1. Ta2S (P4/nmm): optB86b-vdW magnetic moment 0.0 μB per atom
2. Fe48ZnSn15 (Fmm2): r2SCAN largest atomic moment 2.82 μB, magnetisation 1.65 T, size of the spin polarisation at Fermi level 20 %, lead of parallel spins over the best other order 35 meV per magnetic atom
3. rubidium potassium gadolinium iodide (Rb₂KGdI₆) (C2): an estimate of Ce³⁺'s light (r²SCAN+U ΔSCF and a learned potential's force constants) estimated Stokes shift of Ce³⁺ 0.08 eV, estimated width of each of Ce³⁺'s two emission bands at 300 K 111 meV
4. As1 Cd1 O1 Pr1(102) surface (P4/nmm): r²SCAN+rVV10 (remark: 4f levels left out) semilocal electron affinity 2.58 eV, semilocal ionisation energy 4.15 eV
5. sodium calcium vanadium oxide (NaCaVO₄) (Cmcm): r2SCAN volume 14 Å³ per atom; vs measured: volume 13.80 Å³/atom (diffraction)
6. O6 Si2 Sn1 (C2/c): DD-r²SCANH with spin-orbit coupling excess of the least direct gap over the band gap by DD-r2SCANH 0.08 eV
7. BaTaS3 (P63/mmc): PBEsol shear modulus 15 GPa, Young's modulus 42 GPa
8. polar orthorhombic ZrO₂, substitutional indium impurity at the zirconium site: the study of a defect (r²SCAN, against HSE06's band edges, with one trapped carrier's self-interaction removed) defect's formation energy in mid-gap, under the growth that favours it 0.16 eV
9. Ca4IrO6 (R-3c): r2SCAN (remark: the magnetic order is undecided) largest atomic moment 0.46 μB, magnetisation 0.08 T, size of the spin polarisation at Fermi level 100 %, lead of parallel spins over the best other order 4 meV per magnetic atom; vs measured: ordered moment 0.42 μB (for Ir, 4 K, neutron powder diffraction)
10. lutetium magnesium sulfide (Lu₂MgS₄) (Pnma): HSE06 computed least direct gap 2.91 eV, computed band gap with spin-orbit coupling 2.83 eV
11. Bi1 Mo1 O22 Sr4 V6 (P1): r2SCAN volume 14 Å³ per atom
12. NaTl intermetallic (P6₃/mmc), (101̄2) facet: r²SCAN+rVV10 surface energy 0.4 J/m²